crystal  space group  case  experimental value  theory  remark  result
Ca4SeTe3  P-4m2  -  -  MS2  -  directionally averaged hole effective mass (harmonic mean) 1.541 m0
Mo2CoNiSi8  P2/m  P = 8 GPa  -  PBE  -  near-Fermi-level density of states (DOS, window half-width ≈ 0.4 eV) 0.316 states/eV per atom
Ca3Hg2  P4/mbm  (110) in-plane biaxial strain of +1.5%  -  r²SCAN  -  near-Fermi-level density of states (DOS, window half-width ≈ 0.2 eV) 0.745 states/eV per atom
MnSnSe3  R3  FM ordering  -  PBE  -  E_f -0.4 eV/atom
Ge11C  P3m1  (0001) in-plane biaxial strain of -0.8%  -  SCAN  -  near-Fermi-level density of states (DOS, window half-width ≈ 0.4 eV) 0.072 states/eV per atom
Pb2TiSnO6  P4/mmm  -  -  PBEsol  -  E_f -1.9 eV/atom
BaGaGeH  P3m1  -  -  PBEsol  doubtful  mean nearest-neighbour (NN) spacing 2.138 Å; average distance from the Ga site to its first coordination shell 1.731 Å
NbW  Cmmm  -  -  PBE  -  lowest zone-center optical phonon frequency (negative if imaginary) 163.2 1/cm
AgBP2S6  -  sheet, -1.5% biaxial strain in its plane  -  PBE0@PBE  -  calculated E_g^dir 3.071 eV
CaCoO2  P4/mmm  uniaxial strain ε = +0.8% along [100]  -  PBE  -  cell volume per atom 12 Å^3/atom
Pt3PdGeSi3  Pm  (100) in-plane biaxial strain of +3%  -  r²SCAN  -  a-axis length 5.506 Å; lattice constant b 3.708 Å; c-axis lattice parameter 6.225 Å; ρ 11.09 g cm⁻³; mean nearest-neighbour (NN) spacing 2.439 Å; d_min(Si–first shell) 2.399 Å
CdGeO3  R-3  at the lattice parameters of MnGeO3  -  r²SCAN  -  mean nearest-neighbour (NN) spacing 1.905 Å; mean Cd-site bond distance (CN = 6) 2.256 Å
Pb2FeNbO6  P4/mmm  -  -  PBEsol  -  E_f -1.8 eV/atom
KLiTa2O6  R3  uniaxial strain ε = +2% along [0001]  -  SevenNet-l3i5 (machine-learned potential)  doubtful  strain energy 2.850 meV/atom; uniaxial stress σ (positive in tension) 3.564 GPa
Li2LaPb  Fm-3m  -  -  PET-OMat-S (machine-learned potential)  -  polycrystalline P-wave velocity 3.248 km/s; polycrystalline shear wave velocity 1.935 km/s; Debye characteristic temperature from elastic data 225.3 K
Pb2SSe  -  sheet  -  LDA  -  calculated E_g^dir 1.210 eV
monteponite (CdO)  -  -  volume 12.95 Å³/atom (diffraction)  r2SCAN+D3(BJ)  -  cell volume per atom 13 Å^3/atom
Li4Fe3CoO8  R-3m  uniaxial strain ε = +0.5% along [0001]  -  PBE  -  near-Fermi-level density of states (DOS, window half-width ≈ 0.4 eV) 0.545 states/eV per atom; spin polarization near the Fermi level 1.35 %; largest on-site spin moment 3.704 μ_B
Sb4S2TeSeI4  Pm  shear strain of +1.2% between the [010] and [100] directions  -  PBE+D4  -  electron effective mass m* 0.31 m0
Pb2Sn2S2TeSe  Pmm2  (001) in-plane biaxial strain of +3%  -  PBE  -  strain energy 11.70 meV/atom; half-trace of the in-plane stress tensor (compression negative) 2.027 GPa
ScGaN2  R-3m  uniaxial strain ε = -0.75% along [0001]  -  PBE  -  calculated E_g^dir 2.653 eV
AlTaO4  C2/m  -  -  LDA  -  calculated E_g^dir 4.383 eV
t-HfO2  -  (001) in-plane biaxial strain of +0.75%  unstrained HfO2 (P21/c): highest zone-centre phonon 773 cm⁻¹ (Raman scattering)  PBE  without LO-TO splitting  highest-frequency Γ mode without LO–TO splitting 642 1/cm
β-H2CoO2  -  (0001) in-plane biaxial strain of -0.5%  -  r2SCAN+rVV10  -  cell volume per atom 8 Å^3/atom